Crystal	Symmetry	Method	Largest local spin moment inside an integration sphere [μB]	lab value
Rh2CeSi2	I4/mmm	DFT-r2SCAN	0.81	ordered moment 1.5 μB (for Ce, at one third of the Néel temperature)
Mn5MgSe6	C2/m	DFT-r2SCAN	4.39	-
PuCs2Br5Cl	Cm	r2SCAN+U	3.93	-
TiCo6Ge6	P6/mmm	DFT-r2SCAN	0.57	-